First-principles data

Calculations on Mg2ZrCu (space group I4/mmm) with r2SCAN-L yield an enthalpy of formation of -0.09 eV atom⁻¹. With DFT (r2SCAN), we obtain for plutonium monosulfide (space group P6_3/mmc) (started as NiAs type) an enthalpy of formation of -2.02 eV atom⁻¹. In the lab, PuS (Fm-3m) shows a formation enthalpy of -105 kcal/mol (298 K). Calculations on rubidium hydrogen selenide (space group P2_1/m) with PET-MAD-S 1.6 (machine-learned potential) yield an enthalpy of formation of -0.82 eV atom⁻¹. Calculations on NiGeO3 (space group R-3) with DFT (r2SCAN) yield an enthalpy of formation of -1.61 eV atom⁻¹. With hybrid DFT (HSE06), we obtain for HfIr7 (space group Fm-3m) an enthalpy of formation of -0.48 eV atom⁻¹. Calculations on MgRh2CoC (space group P4/mmm) with hybrid DFT (HSE06) (remark: doubtful) yield an enthalpy of formation of -0.35 eV atom⁻¹. Calculations on Y4HfZr3O14 (space group R-3m) with SevenNet-0+D3(BJ) (machine-learned potential) yield an enthalpy of formation of -3.55 eV atom⁻¹. With MACE-MPA-0 (machine-learned potential), we obtain for TiPt7 (space group I4/mmm) an enthalpy of formation of -0.48 eV atom⁻¹. Calculations on PbCd2SeTe2 (space group P3m1) with SevenNet-0 (machine-learned potential) yield an enthalpy of formation of -0.46 eV atom⁻¹. Calculations on Nb4Ga3Al (space group Pmm2) with MS-B86bl yield an enthalpy of formation of -0.37 eV atom⁻¹. Calculations on W2TiTe6 (space group P-6m2) with r2SCAN+rVV10 yield an enthalpy of formation of -0.27 eV atom⁻¹. Calculations on NbNi4Co (space group F-43m) with hybrid DFT (HSE06) (remark: doubtful) yield an enthalpy of formation of -0.16 eV atom⁻¹. With DFT (r2SCAN), we obtain for TaRuCu4 (space group F-43m) an enthalpy of formation of -0.03 eV atom⁻¹. With MS1, we obtain for In2Al3P4Sb (space group Imm2) an enthalpy of formation of -0.43 eV atom⁻¹. With DFT-PBEsol, we obtain for Cd3HgSeS3 (space group Ima2) an enthalpy of formation of -0.49 eV atom⁻¹. Calculations on Na2BeGeP2 (space group P3m1) with DFT (r2SCAN) yield an enthalpy of formation of -0.46 eV atom⁻¹. Calculations on Cd3ZnO4 (space group Cmmm) with hybrid DFT (HSE06) (remark: doubtful: it includes the strain energy of another functional's geometry) yield an enthalpy of formation of -1.10 eV atom⁻¹. Calculations on molybdenum ditelluride (space group P-6m2) with r2SCAN+rVV10 yield an enthalpy of formation of -0.29 eV atom⁻¹. As measured, MoTe2 (P21/m) has a formation enthalpy of -84 kJ/mol (powder, 298.15 K, quoted from O'Hare and Hope). Calculations on GePbC2 (space group P3m1) with TPSS (remark: doubtful: it includes the strain energy of another functional's geometry) yield an enthalpy of formation of 1.02 eV atom⁻¹. Calculations on ZnSnSe (space group P3m1) with DFT-PBEsol yield an enthalpy of formation of -0.21 eV atom⁻¹. With DFT (r2SCAN), we obtain for Ba3C (space group Cmme) an enthalpy of formation of 0.47 eV atom⁻¹. With DFT-PBEsol, we obtain for Mn5Fe2Co7 (space group P4/mmm) an enthalpy of formation of 0.01 eV atom⁻¹. With DFT-PBEsol, we obtain for Sn7Si5 (space group Pm) an enthalpy of formation of 0.13 eV atom⁻¹. With PET-OMAD-S (machine-learned potential), we obtain for SrCu4Sb4 (space group I4/m) an enthalpy of formation of -0.08 eV atom⁻¹.